Task: estimate the r2SCAN-L result for the platinum nickel silicide Pt₂Ni₃Si₂ (space group C2/m).
Answer: mean density of states in a window of roughly ±0.4 eV centred on EF 0.552 states/eV per atom

When undoped Sr2SnO4 (Cmce) is measured, the optical gap is 4.6 eV (roughly, at an unstated temperature, by optical absorption).
Q: What does r2SCAN give for a Ge_Sn center in strontium tin oxide Sr₂SnO₄ (space group Pbam) (1 in every 4 substituted)?
A: The calculated maximum gap around the Fermi energy is 2.893 eV and the calculated occupied-unoccupied gap is 2.893 eV.

Q: What does HISS give for a (101) slab of V-Cr-Ni compound V₅Cr₄Ni (space group P4/mmm) (5.7 Å thick film)?
A: The mean density of states in a window of roughly ±0.2 eV centred on EF is 0.580 states/eV per atom.

Q: What does PBEsol give for a Si_B center in Al₂BP₂As (space group I-4m2) (1 in every 5 substituted)?
A: The a-axis length is 3.705 angstrom, the c-axis lattice parameter is 16.09 angstrom, the average distance from the dopant site to its 4 nearest neighbors is 2.363 angstrom and the atomic volume change ΔΩ/Ω0 is 2.477 %.

Q: What does MGGAC give for a Mg_Si center in SiO₂ (space group P6₃22) (25% Mg doping)?
A: The cell spin magnetic moment is 1.998 Bohr magnetons and the highest spin moment of any atom is 0.480 Bohr magnetons.

Task: estimate the vdW-DF-C09 result for a (100) slab of mercury thallium sulfide HgTl₄S₂ (space group P-1) (15.5 Å thick film).
Answer: ionization potential (IP) 4.35 eV

Task: estimate the HSE06 result for a (11-20) slab of Ca₂NH (space group R-3m) (7.1 Å thick film).
Answer: surface energy σ 1.19 J/m2

Task: estimate the r2SCAN result for a Br_O center (next to 3 V) in calcium vanadium oxide CaV₂O₅ (space group P2₁/m) (1 in every 20 substituted).
Answer: cell spin magnetic moment 1 Bohr magnetons and highest spin moment of any atom 1.142 Bohr magnetons

Q: What does r2SCAN give for a Fe_Co center in Ti₂MnRh₂CoAl₂ (space group P-4m2) (1 in every 4 substituted) (remark: doubtful: the average over energy may be far from the value at the Fermi level itself, and can even change the other way)?
A: The mean density of states in a window of roughly ±0.4 eV centred on EF is 0.622 states/eV per atom.

Task: estimate the HSE06+D3(BJ) result for a Hfᵢ× center in Hf₂Sn₂S₅Se₃ (space group P3m1) (relative to the pure elements, supercell of 48 atoms) (remark: doubtful: it includes the strain energy of another functional's geometry).
Answer: formation enthalpy -1.07 eV

Task: estimate the HSE06 result for the scandium platinum copper silicide Sc₂Pt₃CuSi₄ (space group P-4m2).
Answer: mean density of states in a window of roughly ±0.4 eV centred on EF 0.366 states/eV per atom

Q: What does PBEsol give for a (100) slab of Zr-Pd-Al compound Zr₂PdAl₂ (space group P4/mbm) (19.4 Å thick film)?
A: The WF is 3.58 eV.

Q: What does r2SCAN give for Cr substituting for V (8-fold site) in MgV4O10 (space group Amm2) (25% Cr)?
A: The spin polarization near the Fermi level is 80.98 %, the cell spin magnetic moment is 3 Bohr magnetons and the highest spin moment of any atom is 0.975 Bohr magnetons.

Task: estimate the r2SCAN result for a (10-10) slab of W-Ru compound WRu₅ (space group P-62m) (4.1 Å thick film).
Answer: avg. NN distance rNN 2.492 angstrom, geometric slab thickness excluding atomic radii 2.506 angstrom and minimum interatomic distance 2.463 angstrom

Task: estimate the HSE06 result for the Li-Cu-Ag-Zn compound LiCuAg₃Zn₄ (space group Imm2).
Answer: calculated Eg 0.00 eV

Q: What does PET-OMat-S (machine-learned potential) give for a Ga_Si center in calcium manganese ruthenium silicide CaMnRuSi₂ (space group I-4m2) (1 in every 10 substituted)?
A: The substitution energy is 0.87 eV.